Formula  Space group  System  lab value  Method  Remark  Result
CaOs₂B₂  Fddd, orthorhombic  -  -  r2SCAN  -  cell volume per atom 14.7 Å³ per atom
zinc-doped GaAs with a dopant concentration of 10^17.6 cm⁻³, grown at 500 °C and anion share 0.5  -  -  -  HSE (33% exact exchange) defect energies in mass action  -  log₁₀ of the free-hole density nh in cm⁻³ 17.54; dopant supersaturation -0.499 eV
lead metasilicate (PbSiO₃)  Pnma, orthorhombic  B substituting for Si (B(Si))  -  r2SCAN, against HSE06's band edges  -  donor CTL below the CB minimum 3.73 eV
Cu Σ5(310) with Zr  -  -  -  PBE  -  work of separation 3.25 J/m2; energy change on solute segregation -1.80 eV per solute; segregation energy of the least strongly bound solute atom -1.80 eV; grain boundary expansion 1.11 Å
Ho₂RhSi₃  P6₃/mmc, hexagonal  -  -  r2SCAN  4f moments left out  net magnetic moment μ 0.00 μ_B/atom
tungsten(VI) oxide (WO₃)  P6₃cm, hexagonal  -  WO3 (phase not stated): band gap 2.7 eV (indirect, approximate)  G₀W₀@r2SCAN  -  computed G0W0 band gap 3.51 eV
thallium hexafluoroantimonate (TlSbF₆)  R3̄, rhombohedral  -  -  optB86b-vdW  -  computed energy gap 4.14 eV
Mg₂Al₂O₅  P3̄m1, trigonal  -  -  r2SCAN  -  net magnetic moment μ 0.00 μ_B/atom
rutile ZnF2  P42/mnm  -  -  a hybrid's calculation of manganese's light (HSE06 ΔSCF on r2SCAN+U's structure, scaled to measurement)  -  emission energy Eem of Mn²⁺ 2.18 eV
Li₂Mg₃S₄  R3̄m, rhombohedral  -  -  r2SCAN  -  formation energy -1.60 eV/atom
ThGeTe (001) surface  I4/mmm, tetragonal  -  -  r2SCAN+rVV10  -  surface energy σ 0.43 J/m2
TlHf₂Te₄  C2/m, monoclinic  -  -  r2SCAN+rVV10  -  cell volume per atom 33.5 Å³ per atom
NaSi₂H  P3m1, trigonal  -  -  HSE06  -  computed minimum direct band gap 2.55 eV
TiCoGa₄Ge  P4/mmm, tetragonal  -  -  BEEF-vdW  -  D_calc 6.81 g/cm³; DOS at EF 0.45 per eV per atom
SrMg₂Bi₂  P3̄m1, trigonal  H interstitial (Hᵢ)  -  r2SCAN, against HSE06's band edges  -  donor CTL below the CB minimum 0.80 eV; acceptor level of interstitial hydrogen above the valence-band maximum 0.26 eV; depth ΔE of the deepest defect level from the closer of Ec and Ev 0.26 eV
Si: silicon with 1 Cu and 1 Li added, in charge state +1, structure 62d8dd  -  -  -  Ours   (PBEsol)  -  net change in energy since the start -1.46 eV
LaRhBi  Pnma, orthorhombic  -  -  r2SCAN  -  cell volume per atom 24.7 Å³ per atom
LaAuSi  P6̄m2, hexagonal  -  -  r2SCAN+rVV10  -  cell volume per atom 23.2 Å³ per atom
SrOsSi  P4/nmm, tetragonal  -  -  PBE  -  computed energy gap 0.00 eV
GdB2C2  P4/mbm  (001) surface  -  PET-MAD  -  transition-state energy for H₂ dissociation (MLIP energies and geometries) 0.54 eV; adsorption energy of intact H₂ from a machine-learned potential, with geometries optimized by the same potential -0.30 eV; co-adsorption energy of neighbouring H₂ fragments from a machine-learning interatomic potential at its own optimised geometries 0.03 eV
UNi₅  F4̄3m, cubic  -  -  the Hubbard-I limit (on PBEsol, with multiplets scaled as the lanthanides' are)  -  valence state of the f-block ion (Hubbard-I limit) 4; VB → f electron transfer energy in the Hubbard-I limit 1.3 eV
ordered Mg₀.₅Zn₀.₅O  I4₁/amd, tetragonal  -  -  r2SCAN+rVV10  -  formation energy -2.31 eV/atom
CaPt₃  Pm3̄m, cubic  -  -  r2SCAN  -  computed energy gap 0.00 eV
BaNiP  Pnma, orthorhombic  compare: structure  -  LDA against the same structure  -  ΔE (LDA) relative to the lower-lying structure reported for this attempt 61 meV per atom